Q: What does DFT-PBEsol give for AcLaTl<sub>2</sub>Se<sub>2</sub>S<sub>2</sub> in No. 10?
A: The heat of formation is -1.43 eV per atom.

Q: What does DFT (LDA) give for SrCaMgTe<sub>3</sub> in No. 15?
A: The V/N is 30.1 Å³/atom.

Q: What does hybrid DFT (HSE06) give for Hf<sub>2</sub>In in No. 194?
A: The D(E) averaged from about 0.4 eV below to about 0.4 eV above E<sub>F</sub> is 0.739 states/eV per atom, the Hill shear modulus is 54.21 GPa, the E<sub>VRH</sub> is 140.1 GPa, the C11 is 191.4 GPa, the C12 is 113.1 GPa and the C13 is 43.15 GPa.

Q: What does PET-MAD-S 1.6 (machine-learned potential) give for RaAuTeF in P4/nmm (remark: doubtful: it relaxed to a cell whose proportions differ from the given one's by over 8%; without LO-TO splitting)?
A: The highest-frequency Γ mode without LO–TO splitting is 205 1/cm.

Task: estimate the rVV10 result for AlSCl in No. 156 (+0.5% axial strain in the [1-100] direction).
Answer: calculated min. direct gap 3.520 eV

Q: What does rVV10 give for LaHfGa<sub>2</sub> in No. 65?
A: The D(E) averaged from about 0.4 eV below to about 0.4 eV above E<sub>F</sub> is 0.819 states/eV per atom.

Task: estimate the CHGNet 0.3.0 (machine-learned potential) result for AgPd in No. 129 (superlattice with 2/2 periodicity).
Answer: V/N 16.6 Å³/atom

Task: estimate the hybrid DFT (HSE06) result for ordered PtS<sub>0.5</sub>Se<sub>1.5</sub> in No. 164.
Answer: calculated energy band gap 0.33 eV

Task: estimate the HSEsol result for 10H-SiC in No. 156.
Answer: calculated energy band gap 2.85 eV
Experimentally, SiC (2H, P63mc) has a band gap of 3.33 eV (indirect).

Q: What does MS-B86bl give for NaRbSeO<sub>4</sub> in No. 82?
A: The heat of formation is -1.32 eV per atom.

Task: estimate the DFT (LDA) result for RhSn in No. 194.
Answer: frequency of the lowest Γ-point optical mode (negative values denote imaginary frequencies) 149.7 1/cm

Task: estimate the DFT (r2SCAN) result for Na<sub>4</sub>IrO<sub>4</sub> in No. 12.
Answer: frequency of the lowest Γ-point optical mode (negative values denote imaginary frequencies) 117.3 1/cm

Q: What does DFT-PBEsol give for Ba<sub>2</sub>CuZn in No. 160 (at a pressure of 1.5 GPa)?
A: The D(E) averaged from about 0.2 eV below to about 0.2 eV above E<sub>F</sub> is 0.839 states/eV per atom and the ⟨v<sub>F</sub>⟩ is 3.930 10⁵ m/s.

Task: estimate the PET-OMAD-S (machine-learned potential) result for Ti<sub>3</sub>C<sub>2</sub>Ge MAX phase.
Answer: heat of formation -0.95 eV per atom

Q: What does MACE-MPA-0 (machine-learned potential) give for YZrN<sub>2</sub> in No. 166 (remark: without LO-TO splitting)?
A: The highest-frequency Γ mode without LO–TO splitting is 497 1/cm.

Task: estimate the GFN1-xTB (tight binding) result for Ge<sub>3</sub>PbC<sub>4</sub> in No. 6 (remark: without LO-TO splitting).
Answer: highest-frequency Γ mode without LO–TO splitting 1156 1/cm

Task: estimate the r2SCAN+D3(BJ) result for CuC4N2H4Cl2 in C2/m (at 6 GPa).
Answer: V/N 9.7 Å³/atom
In experiments on CuC4N2H4Cl2 (C2/m) at ambient pressure, the volume is 11.75 Å³/atom (295 K, diffraction).

Task: estimate the SCAN+rVV10 result for ScNbO4 in C2/m (remark: doubtful).
Answer: harmonic mean of the directional hole effective masses 5.458 m0

Q: What does DFT (r2SCAN) give for TaPd in No. 129 (-3% isotropic strain within the (001) plane)?
A: The frequency of the lowest Γ-point optical mode (negative values denote imaginary frequencies) is 131.1 1/cm.

Q: What does DFT (r2SCAN) give for D019 Fe<sub>3</sub>Ga (remark: without LO-TO splitting)?
A: The highest-frequency Γ mode without LO–TO splitting is 306 1/cm.

Q: What does PET-OMAD-S+D3(BJ) (machine-learned potential) give for AlB<sub>2</sub>N<sub>2</sub>P in No. 119?
A: The C44 is 192.1 GPa, the Poisson's ratio (Hill) is 0.193, the empirically predicted hardness H<sub>V</sub> is 24.45 GPa, the polycrystalline longitudinal elastic wave velocity v<sub>l</sub> is 11.46 km/s, the v<sub>t</sub> (polycrystal) is 7.066 km/s and the Debye temperature from elastic constants is 1108 K.

Task: estimate the PET-MAD-S 1.6 (machine-learned potential) result for Y4HfZrN6 in C2/m (-1.2% biaxial strain in the (001) plane).
Answer: V/N 13.4 Å³/atom

Q: What does PET-MAD-S 1.6 (machine-learned potential) give for K<sub>5</sub>CuSbAs in No. 160 (remark: without LO-TO splitting)?
A: The highest-frequency Γ mode without LO–TO splitting is 261 1/cm.

Q: What does OFR2 give for TiRhAs in F-43m?
A: The CBM effective mass is 0.63 m0.

Q: What does DFT (r2SCAN) give for InAl<sub>4</sub>N<sub>3</sub>As<sub>2</sub> in No. 160?
A: The frequency of the lowest Γ-point optical mode (negative values denote imaginary frequencies) is 48.78 1/cm.

Q: What does r2SCAN+D3(BJ)-ATM give for ordered Rb<sub>0.8</sub>K<sub>0.2</sub>H in No. 166 (remark: without LO-TO splitting)?
A: The highest-frequency Γ mode without LO–TO splitting is 772 1/cm.

Task: estimate the DFT (r2SCAN) result for K<sub>6</sub>OPo<sub>2</sub> in No. 164.
Answer: harmonic mean of the directional hole effective masses 0.948 m0

Task: estimate the DFT-PBEsol result for ZnCN2 in I-42d (at 2 GPa).
Answer: V/N 12.6 Å³/atom
In experiments on ZnCN2 (I-42d) at ambient pressure, the volume is 13.16 Å³/atom (293 K, diffraction).

Task: estimate the hybrid DFT (HSE06) result for La<sub>3</sub>SbBiAs in No. 15.
Answer: D(E) averaged from about 0.4 eV below to about 0.4 eV above E<sub>F</sub> 0.098 states/eV per atom and mixing energy relative to La<sub>3</sub>SbAs<sub>2</sub> and La<sub>3</sub>SbBi<sub>2</sub> in the Immm structure 16.40 meV/atom

Q: What does PBE0 give for KSbO<sub>2</sub> in No. 15?
A: The calculated energy band gap is 3.62 eV.

Q: What does rVV10 give for NiC<sub>2</sub>N<sub>2</sub>S<sub>2</sub> in No. 2?
A: The highest phonon frequency at q = 0 for the cell used in the calculation is 2101 1/cm and the maximum local spin moment is 1.308 μ_B.
In experiments on NiC2N2S2 (C2/m), the ordered moment is 1.75 μB (for Ni, at 1.5 K, by neutron diffraction, on a powder).

Q: What does hybrid DFT (HSE06) give for ZrW2S5Se in Cm (+1.5% biaxial strain in the (001) plane)?
A: The calculated energy band gap is 0.00 eV.